Computed values

[r2SCAN] Sr2InRuO6 (#14), (012) surface: E_surf = 1.5 J/m^2
[r2SCAN] Hf5CuPb3 (P63/mcm): volumetric mass density = 13.77 g/cc, energy relative to competing phases = -13 meV per atom, atomization energy per atom = 5.08 eV/atom, N(E_F) = 0.68 per eV per atom
[r2SCAN] CaPdCd2 (#62): enthalpy of formation = -0.5 eV/atom
[HSE06] InClF2 (#136): calculated energy gap = 4.3 eV
[r2SCAN] B2 LaAg, (110) surface: electron work function = 2.8 eV
[r2SCAN] perovskite CeScO3, (100) surface: adsorption energy of OH calculated with the r²SCAN functional = -2.18 eV, adsorption energy of OOH calculated with the r²SCAN functional = 1.00 eV, E_ads(OH) − E_ads(OOH) (r2SCAN) = -3.186 eV
[r2SCAN] HfCuSi (#139): atomic volume = 15 A^3/atom
[r2SCAN] MgMo2O4 (I-4m2): volumetric mass density = 6.23 g/cc, energy relative to competing phases = 154 meV per atom, atomization energy per atom = 5.58 eV/atom
[r2SCAN] V2FeGe (#40), (101) surface: E_surf = 2.2 J/m^2
[r2SCAN] Cu3Co9O16 (C222): volumetric mass density = 6.28 g/cc, energy relative to competing phases = 2 meV per atom, atomization energy per atom = 4.79 eV/atom, N(E_F) = 0.27 per eV per atom
[r2SCAN+rVV10] 2H-BaNiO3 (P63/mmc): atomic volume = 13 A^3/atom; vs experimental value: volume = 13.20 Å³/atom (diffraction)
[r2SCAN] Nb3Ge2 (#127): incompressibility = 187 GPa
[r2SCAN] Hg2CdSe2S (#36), (100) surface: E_vac − E_VBM = 5.9 eV
[r2SCAN, against HSE06's band edges] pure-silica zeolite A (SiO2), vanadium substituting for silicon: donor depth below E_c = 4.51 eV, E_A − E_V = 5.41 eV, depth ΔE of the deepest defect level from the closer of E_c and E_v = 2.86 eV
[r2SCAN+rVV10] Y2Bi2O (C2/m): rigidity modulus = 31 GPa, Young modulus = 78 GPa
[PBEsol] Sc2Co5GaB2 (P4/mbm): net magnetic moment μ = 0.0 μB/atom